First-principles data

formula; space group; case; functional; result; observed
In4 S1 Se1 Te2; -; isolated sheet, -0.75% uniaxial strain along the shortest lattice vector; DFT-PBE; "lattice parameter along the a axis 4.151 angstrom; b 7.249 angstrom; ⟨d_NN⟩ 2.725 angstrom; distance between the outermost atomic planes 5.526 angstrom; minimum first-shell distance around Se 2.707 angstrom; longest Se–X distance (X = first-shell neighbor) 2.726 angstrom"; -
ordered Mg0.6Zn0.4O; R-3m, #166; uniaxially strained by +3% along [0001]; DFT-PBE; "lattice parameter along the a axis 3.013 angstrom; c 38.21 angstrom; density 4.705 g/cc; ⟨d_NN⟩ 2.147 angstrom; minimum first-shell distance around Mg 2.128 angstrom; longest Mg–X distance (X = first-shell neighbor) 2.147 angstrom"; -
silver sulfide; Fm-3m, #225; -; DFT-PBE; "lattice parameter along the a axis 6.240 angstrom; density 6.774 g/cc; ⟨d_NN⟩ 2.702 angstrom"; a = 6.269 Å (high argentite, cubic), density = 6.68 g/cm³ (I, hi-argentite, cubic, 873 K)
Nb5 P6; P63/mcm, #193; under biaxial strain of -0.75% in the (0001) plane; DFT-PBEsol; "lattice parameter along the a axis 5.963 angstrom; c 11.61 angstrom; density 6.042 g/cc; ⟨d_NN⟩ 2.479 angstrom; minimum first-shell distance around Nb 2.478 angstrom; longest Nb–X distance (X = first-shell neighbor) 2.576 angstrom"; -
Br1 In2 Ni3 P1; R3m, #160; -; DFT-PBEsol; "lattice parameter along the a axis 5.361 angstrom; c 13.78 angstrom; density 7.501 g/cc; ⟨d_NN⟩ 2.328 angstrom; minimum first-shell distance around Br 2.353 angstrom; longest Br–X distance (X = first-shell neighbor) 2.353 angstrom"; -
ordered GeSe0.25Te0.75; C2/m, #12; -; DFT-r2SCAN; "lattice parameter along the a axis 13.80 angstrom; b 4.164 angstrom; c 7.199 angstrom; density 6.132 g/cc; ⟨d_NN⟩ 2.904 angstrom; interaxial angle β in the conventional cell 99.97 °"; -
IrO2; P42/mnm; -2% uniaxial strain along [001]; DFT-r2SCAN; "lattice parameter along the a axis 4.520 angstrom; c 3.099 angstrom; density 11.76 g/cc; ⟨d_NN⟩ 1.958 angstrom; minimum first-shell distance around Ir 1.958 angstrom; longest Ir–X distance (X = first-shell neighbor) 1.983 angstrom"; "unstrained IrO2 (P42/mnm): density = 11.7 g/cm³; unstrained IrO2 (rutile, P42/mnm): a = 4.499, c = 3.153 Å (300 K, synchrotron powder XRD)"
Al1 As3 Ga2; P3m1, #156; under biaxial strain of +1.2% in the (0001) plane; DFT-PBEsol; "lattice parameter along the a axis 4.044 angstrom; c 19.65 angstrom; density 4.668 g/cc; ⟨d_NN⟩ 2.466 angstrom; minimum first-shell distance around As 2.463 angstrom; lattice strain perpendicular to the (0001) planes -0.489 %"; -
Mg2 Se1 Te3 Zn2; Pm, #6; -; DFT-PBEsol; "lattice parameter along the a axis 7.468 angstrom; b 4.326 angstrom; c 7.585 angstrom; density 4.596 g/cc; ⟨d_NN⟩ 2.604 angstrom; interaxial angle β in the conventional cell 109.0 °"; -
As2 Cl2 Sn1 V1; P2/m, #10; under 1 GPa; rVV10; "lattice parameter along the a axis 5.575 angstrom; b 3.277 angstrom; c 7.771 angstrom; density 4.840 g/cc; ⟨d_NN⟩ 2.473 angstrom; minimum first-shell distance around As 2.433 angstrom"; -
Fe2 Ni1 Pt1; P2/m, #10; uniaxially strained by -1.5% along [010]; DFT-PBE; "lattice parameter along the a axis 4.500 angstrom; b 2.623 angstrom; c 4.555 angstrom; density 11.94 g/cc; ⟨d_NN⟩ 2.604 angstrom; minimum first-shell distance around Ni 2.604 angstrom"; -
orthorhombic PtSi; Pnma; -; DFT-PBEsol; "lattice parameter along the a axis 5.585 angstrom; b 3.608 angstrom; c 5.913 angstrom; density 12.44 g/cc; ⟨d_NN⟩ 2.422 angstrom; minimum first-shell distance around Pt 2.422 angstrom"; a = 5.595, b = 3.603, c = 5.932 Å (diffraction, on the paper's own axes), density = 12.4 g/cm³ (orthorhombic, 298 K)